Computed values

- cubic TiO2 in Fm-3m, P = 7.5 GPa: GFN1-xTB (tight binding) V/N 9 Å3/atom; vs experiment: TiO2 (P42/mnm) at ambient pressure: volume = 10.40 Å³/atom (diffraction)
- Rb3FeSn2O7 in C2/c: PBE+U ΔEf -1.9 eV atom⁻¹
- Cs2LiOs2O6 in R-3: DFT (PBE) total magnetic moment per atom 0.0 μB per atom
- Ga5P3As2 in R3m: DFT (r2SCAN) V/N 21 Å3/atom
- cubic perovskite CaMoO3 in Pm-3m: PET-OMAD-S (machine-learned potential) V/N 12 Å3/atom; vs experiment: CaMoO3 (Pnma): volume = 11.84 Å³/atom (diffraction)
- SnSSe, 2D sheet, under an in-plane biaxial strain of +4.8%: HSE06@PBE (remark: doubtful) IP 6.9 eV
- ReMoO6 in P6/mmm: DFT (PBEsol) (remark: doubtful) ΔEf -1.8 eV atom⁻¹
- CaTiO2S in P4/mmm: DFT (PBE) lowest optical phonon frequency at Γ (imaginary shown as negative) -265.7 cm^-1